CCl4 [Cmc21, #36] by HSE06+D3 => atomic volume 29 Å³/atom
yttrium scandium aluminum nitride (Y2ScAlN4) [Pmmm, #47] by DFT (PBEsol) => calculated band gap 0.3 eV
Ge3Si2Y2 [C2/m, #12] by r2SCAN meta-GGA => formation enthalpy -0.4 eV atom⁻¹
yttrium scandium indium nitride (YSc2InN) [P4/mmm, #123], +1.5% biaxial strain in the (100) plane by OFR2 => atomic volume 19 Å³/atom
moncheite (PtTe2) by revTPSS => atomic volume 25 Å³/atom [measured: volume 24.43 Å³/atom (diffraction)]
intermetallic CoPdNi [Imm2, #44] by SOGGA => atomic volume 12 Å³/atom
intermetallic Au2InSn4 [R-3m, #166] by DFT (PBEsol) (remark: without LO-TO splitting) => top zone-centre optical mode 140 cm^-1
In5AlP4As2 [P3m1], +3% biaxial strain in the (11-20) plane by HSE06 hybrid DFT => atomic volume 27 Å³/atom
HfLaO6Sb [P312, #149] by PBEsol0 => threshold energy for strong absorption (10 per micrometer) 6.633 eV, power reflection coefficient at 589 nm 9.006 %, index of refraction at 589 nm 1.858, imaginary refractive index (589 nm) 0.000, index of refraction at 193 nm 2.328, imaginary refractive index (193 nm) 0.055
intermetallic V6AlGa [Amm2, #38] by DFT (PBEsol) => power reflection coefficient at 589 nm 55.97 %, index of refraction at 589 nm 3.968, imaginary refractive index (589 nm) 3.371, index of refraction at 193 nm 1.499, imaginary refractive index (193 nm) 2.063
intermetallic PdNi2Sn [P4/mmm, #123] by r2SCAN meta-GGA => formation enthalpy -0.2 eV atom⁻¹
AsHSr [R3m, #160], +1.5% biaxial strain in the (0001) plane by PET-OMat-S+D3(BJ) (machine-learned potential) => atomic volume 22 Å³/atom
calcium copper beryllium phosphide (Ca3Cu2Be2P4) [P-3m1, #164] by r2SCAN meta-GGA => frequency of the lowest Γ-point optical mode (negative values denote imaginary frequencies) 74.73 cm^-1
cesium mercury aluminum chloride (CsHgAlCl6) [P312, #149] by DFT (PBEsol) (remark: without LO-TO splitting) => top zone-centre optical mode 354 cm^-1
molybdenum arsenide (MoAs2) [C2/m, #12], +2.4% biaxial strain in the (001) plane by DFT-LDA => electronic DOS in a window of about ±0.2 eV centered on the Fermi energy 0.449 states/eV per atom
CoZrO3 [R-3] by r2SCAN meta-GGA => atomic volume 12 Å³/atom
As3CdCsO6 [R3, #146] by MACE-MPA-0 (machine-learned potential) => G_Hill 8.69 GPa, VRH-averaged elastic modulus E 22.86 GPa, elastic modulus C11 26.12 GPa, elastic modulus C12 15.27 GPa, elastic modulus C13 12.61 GPa, elastic modulus C33 62.08 GPa
BaGeK2SSe3 [P1, #1] by HSE06 hybrid DFT => calculated lowest direct band-gap energy E_dir 3.065 eV, mh* (harmonic average over directions) 1.366 m_0
LuSe2 [Pmmn], +1.5% uniaxial strain along [100] by BEEF-vdW (remark: doubtful: the cells may differ in a second way, such as a distortion that only some of them made, so their differences needn't come from the stated change) => calculated band gap 0.0 eV
Ba2GdO6Sb double perovskite by HSE06 hybrid DFT => average electron effective mass 0.37 m_0
Zr2S3Se [Pm] by r²SCAN+D3(BJ) => calculated band gap 1.0 eV
intermetallic CrMn2 [Fd-3m, #227] by MACE-MPA-0 (machine-learned potential) => atomic volume 12 Å³/atom
CCdN2 [R-3m, #166], -2.4% biaxial strain in the (0001) plane by HSE06 hybrid DFT => calculated lowest direct band-gap energy E_dir 3.812 eV, energy relative to the unstrained structure 7.007 meV atom⁻¹, average in-plane normal stress (+ tensile, − compressive) -3.415 GPa
intermetallic Co7Ni [Fm-3m, #225] by revTPSS => net magnetic moment μ 1.6 μB per atom
AlAsGaP [P3m1, #156], +1.5% biaxial strain in the (0001) plane by MS2 => calculated lowest direct band-gap energy E_dir 1.319 eV
Zn4Cu3 [I4/mmm] by r2SCAN meta-GGA (remark: without LO-TO splitting) => top zone-centre optical mode 214 cm^-1
S4SnTe [P1, #1] by HSE06+D3 => calculated band gap 1.8 eV
Ge5Se3Sn2Te4 [Cm, #8], +3% biaxial strain in the (100) plane, other dimensions held by SevenNet-l3i5 (machine-learned potential) => energy relative to the unstrained structure 10.69 meV atom⁻¹, average in-plane normal stress (+ tensile, − compressive) 1.843 GPa
calcium nickel fluoride (CaNiF6) [R-3, #148], +1.2% biaxial strain in the (11-20) plane by PBEsol+U => calculated lowest direct band-gap energy E_dir 2.058 eV
Ga5N3P2 [R3m], +3% biaxial strain in the (0001) plane by SevenNet-l3i5 (machine-learned potential) => energy relative to the unstrained structure 13.21 meV atom⁻¹, average in-plane normal stress (+ tensile, − compressive) 4.650 GPa
AlO3Sb [R3m, #160] by r2SCAN meta-GGA => calculated lowest direct band-gap energy E_dir 3.572 eV
BiNNiO [P4/nmm, #129], at 3 GPa by PBEsol+DMFT => largest local d moment surviving at long times in the paramagnet 0.042 Bohr magnetons, maximum short-time (τ = 0) d-shell moment 1.059 Bohr magnetons, m*/m_band 1.158